DFT results

rhombohedral Na₂Hf₃Cl₈ (space group R3m), +4.5% equibiaxial strain in (112̄0), other strain components zero
functional: r2SCAN meta-GGA
electron effective mass: 1.08 electron masses

cubic perovskite BaRuO3 (space group Pm-3m)
functional: r2SCAN meta-GGA
volume: 13.0 Å³ per atom
experiment: BaRuO3 (R-3m): volume = 13.78 Å³/atom (diffraction)